Na2Mg(CO3)2 in R-3
functional: PBE0
isotropic shear modulus: 38.6 GPa
isotropic Young's modulus: 97.6 GPa
isotropic Poisson's ratio: 0.266
elastic constant C11: 178 GPa
elastic constant C12: 46.7 GPa
elastic constant C13: 27.1 GPa

rock-salt TaC in Fm-3m
functional: GGA-PBEsol
isotropic shear modulus: 232 GPa
isotropic Young's modulus: 570 GPa
isotropic Poisson's ratio: 0.226
elastic constant C11: 784 GPa
elastic constant C12: 127 GPa
elastic constant C13: 127 GPa
experiment: shear modulus 220 GPa (B1, 300 K), Young's modulus 560 GPa, Poisson's ratio 0.24 (face centered cubic), C11 595 GPa (B1, single crystal, ultrasonics), C12 150 GPa (B1, single crystal, neutron data)

gray As
functional: GGA-PBE
isotropic shear modulus: 24.9 GPa
isotropic Young's modulus: 61.5 GPa
isotropic Poisson's ratio: 0.235
elastic constant C11: 121 GPa
elastic constant C12: 41.6 GPa
elastic constant C13: 27.2 GPa
experiment: Young's modulus 39.8 GPa, C11 123.6 GPa (α-As), C12 19.7 GPa (α-As), C13 62.3 GPa (α-As)

rock-salt RbBr in Fm-3m
functional: revPBE
isotropic shear modulus: 5.37 GPa
isotropic Young's modulus: 13.5 GPa
isotropic Poisson's ratio: 0.255
elastic constant C11: 19.3 GPa
elastic constant C12: 4.1 GPa
elastic constant C13: 4.1 GPa
experiment: shear modulus 6.46 GPa, Young's modulus 17 GPa (polycrystal, 298 K), Poisson's ratio 0.298 (rock salt, single crystal, 295 K, Hill average of single-crystal constants, ultrasonic pulse), C11 38.63 GPa (4.2 K), C12 4.74 GPa (4.2 K)

A15 V₃Si
functional: rev-vdW-DF2
isotropic shear modulus: 45.9 GPa
isotropic Young's modulus: 128 GPa
isotropic Poisson's ratio: 0.395
elastic constant C11: 237 GPa
elastic constant C12: 185 GPa
elastic constant C13: 185 GPa
experiment: Young's modulus 213 GPa (ultrasonic), Poisson's ratio 0.298, C11 287.3 GPa (A15, single crystal, 298 K), C12 151 GPa (single crystal, 77 K, ultrasonic)

B1 KF
functional: rev-vdW-DF2
isotropic shear modulus: 18.4 GPa
isotropic Young's modulus: 46.6 GPa
isotropic Poisson's ratio: 0.265
elastic constant C11: 73.6 GPa
elastic constant C12: 12.7 GPa
elastic constant C13: 12.7 GPa
experiment: shear modulus 16 GPa, Young's modulus 41 GPa, Poisson's ratio 0.28, C11 64.9 GPa (cubic, single crystal, 295 K), C12 14.6 GPa (single crystal, 300 K)

Zr₂SnC MAX phase
functional: GGA-PBEsol
isotropic shear modulus: 87.0 GPa
isotropic Young's modulus: 216 GPa
isotropic Poisson's ratio: 0.243
elastic constant C11: 243 GPa
elastic constant C12: 68.2 GPa
elastic constant C13: 98.5 GPa
experiment: Young's modulus 178 GPa (211 MAX phase)

fcc Pd
functional: revPBE+D3
isotropic shear modulus: 56.4 GPa
isotropic Young's modulus: 155 GPa
isotropic Poisson's ratio: 0.373
elastic constant C11: 246 GPa
elastic constant C12: 182 GPa
elastic constant C13: 182 GPa
experiment: shear modulus 48.3 GPa, Young's modulus 123 GPa (polycrystal, 293 K), Poisson's ratio 0.39 (polycrystal, 295 K), C11 234.1 GPa (0 K, low-temperature limit), C12 176.1 GPa (fcc, 0 K)

YAB (YAl₃(BO₃)₄)
functional: RPBE
isotropic shear modulus: 81.4 GPa
isotropic Young's modulus: 211 GPa
isotropic Poisson's ratio: 0.297
elastic constant C11: 363 GPa
elastic constant C12: 177 GPa
elastic constant C13: 77.9 GPa
experiment: C11 404.7 GPa (295 K, ultrasonic pulse-echo), C12 211.4 GPa (295 K, ultrasonic pulse-echo), C13 97.5 GPa (295 K, ultrasonic pulse-echo)

CoSb3 in Im-3
functional: vdW-DF3-opt2
isotropic shear modulus: 59.6 GPa
isotropic Young's modulus: 146 GPa
isotropic Poisson's ratio: 0.226
elastic constant C11: 190 GPa
elastic constant C12: 38.2 GPa
elastic constant C13: 38.2 GPa
experiment: shear modulus 61 GPa (skutterudite, 298 K, 99% dense), Young's modulus 148 GPa (skutterudite, 298 K, 99% dense), Poisson's ratio 0.2 (skutterudite, 298 K, 99% dense)

zinc blende InAs
functional: r²SCAN+D4
isotropic shear modulus: 29.0 GPa
isotropic Young's modulus: 74.8 GPa
isotropic Poisson's ratio: 0.290
elastic constant C11: 84.2 GPa
elastic constant C12: 46.8 GPa
elastic constant C13: 46.8 GPa
experiment: shear modulus 29.5 GPa (isotropic average of measured elastic constants), Young's modulus 74 GPa, Poisson's ratio 0.3, C11 83.3 GPa (single crystal, 300 K), C12 45.3 GPa (cubic ZnS structure)

K2Zn(CN)4 in Fd-3m
functional: revPBE
isotropic shear modulus: 4.70 GPa
isotropic Young's modulus: 12.6 GPa
isotropic Poisson's ratio: 0.345
elastic constant C11: 20.9 GPa
elastic constant C12: 10.0 GPa
elastic constant C13: 10.0 GPa

V in #229
functional: PBE+D3
isotropic shear modulus: 38.5 GPa
isotropic Young's modulus: 109 GPa
isotropic Poisson's ratio: 0.409
elastic constant C11: 297 GPa
elastic constant C12: 151 GPa
elastic constant C13: 151 GPa
experiment: shear modulus 46.7 GPa (A2), Young's modulus 124 GPa, Poisson's ratio 0.35 (bcc, commercial purity), C11 228 GPa (single crystal, 298 K, adiabatic), C12 119 GPa (cubic, single crystal, 293 K)

Tl in P63/mmc
functional: LAK
isotropic shear modulus: 4.81 GPa
isotropic Young's modulus: 13.3 GPa
isotropic Poisson's ratio: 0.388
elastic constant C11: 24.8 GPa
elastic constant C12: 18.6 GPa
elastic constant C13: 14.9 GPa
experiment: shear modulus 2.8 GPa (hexagonal), Young's modulus 7.9 GPa, Poisson's ratio 0.45 (α-Tl, hcp), C11 41.9 GPa (hexagonal, single crystal, 298 K), C12 36.6 GPa (hexagonal, single crystal, 298 K), C13 29 GPa (hexagonal, single crystal, 298 K, adiabatic)

B2 RuAl
functional: revTPSS
isotropic shear modulus: 117 GPa
isotropic Young's modulus: 298 GPa
isotropic Poisson's ratio: 0.276
elastic constant C11: 343 GPa
elastic constant C12: 161 GPa
elastic constant C13: 161 GPa
experiment: shear modulus 106 GPa (polycrystal, experimental column of Table 8), Young's modulus 267 GPa, Poisson's ratio 0.28 (polycrystal, experimental column of Table 8)

rock salt PbSe in #225
functional: RPBE
isotropic shear modulus: 25.2 GPa
isotropic Young's modulus: 62.9 GPa
isotropic Poisson's ratio: 0.247
elastic constant C11: 100 GPa
elastic constant C12: 12.2 GPa
elastic constant C13: 12.2 GPa
experiment: shear modulus 25.3 GPa (300 K, ultrasonic pulse-echo), Young's modulus 64.3 GPa (polycrystal, resonant ultrasound spectroscopy), Poisson's ratio 0.29 (300 K, ultrasonic pulse-echo), C11 123.7 GPa (rock salt, 298 K), C12 19 GPa (300 K)

Al2W3O12 in Pbcn
functional: HSE
isotropic shear modulus: 43.8 GPa
isotropic Young's modulus: 108 GPa
isotropic Poisson's ratio: 0.236
elastic constant C11: 100 GPa
elastic constant C12: 27.1 GPa
elastic constant C13: 29.7 GPa

hcp Cd in #194
functional: AM05
isotropic shear modulus: 26.0 GPa
isotropic Young's modulus: 67.3 GPa
isotropic Poisson's ratio: 0.292
elastic constant C11: 129 GPa
elastic constant C12: 46.8 GPa
elastic constant C13: 35.9 GPa
experiment: shear modulus 24 GPa (hexagonal), Young's modulus 50 GPa (hcp), Poisson's ratio 0.3 (polycrystal, 295 K), C11 121.2 GPa (single crystal), C12 39.5 GPa (single crystal, 300 K), C13 40.1 GPa (hcp, single crystal, 298 K)

gadolinium orthoferrite (GdFeO₃)
functional: r²SCAN
isotropic shear modulus: 84.7 GPa
isotropic Young's modulus: 221 GPa
isotropic Poisson's ratio: 0.306
elastic constant C11: 289 GPa
elastic constant C12: 145 GPa
elastic constant C13: 145 GPa

scheelite-type PbWO₄ in #88
functional: revPBE
isotropic shear modulus: 19.0 GPa
isotropic Young's modulus: 51.4 GPa
isotropic Poisson's ratio: 0.350
elastic constant C11: 86.8 GPa
elastic constant C12: 50.5 GPa
elastic constant C13: 42.3 GPa

hcp Hf in #194
functional: revPBE+D3
isotropic shear modulus: 60.3 GPa
isotropic Young's modulus: 153 GPa
isotropic Poisson's ratio: 0.272
elastic constant C11: 192 GPa
elastic constant C12: 71.3 GPa
elastic constant C13: 67.9 GPa
experiment: shear modulus 55.8 GPa (polycrystal average from elastic constants), Young's modulus 138 GPa (hcp, 294 K), Poisson's ratio 0.29 (298 K), C11 181 GPa (hcp, single crystal), C12 75.7 GPa (hcp, single crystal, 173 K, contains 4.1 mass% Zr), C13 65.8 GPa (hcp, single crystal, 73 K, contains 4.1 mass% Zr)

NZP-type RbTi₂(PO₄)₃
functional: r²SCAN+D3
isotropic shear modulus: 62.1 GPa
isotropic Young's modulus: 160 GPa
isotropic Poisson's ratio: 0.291
elastic constant C11: 178 GPa
elastic constant C12: 73.0 GPa
elastic constant C13: 111 GPa

LaNiO2 in P4/mmm
functional: DFT-LDA
isotropic shear modulus: 81.9 GPa
isotropic Young's modulus: 214 GPa
isotropic Poisson's ratio: 0.305
elastic constant C11: 356 GPa
elastic constant C12: 142 GPa
elastic constant C13: 100 GPa

rutile ZnF₂ in #136
functional: HSE
isotropic shear modulus: 38.6 GPa
isotropic Young's modulus: 103 GPa
isotropic Poisson's ratio: 0.340
elastic constant C11: 126 GPa
elastic constant C12: 91.6 GPa
elastic constant C13: 88.7 GPa
experiment: shear modulus 39.4 GPa, Poisson's ratio 0.334 (rutile, 296 K, Hill average from single-crystal elastic constants, ultrasonic pulse), C11 125.5 GPa, C12 91.8 GPa, C13 83 GPa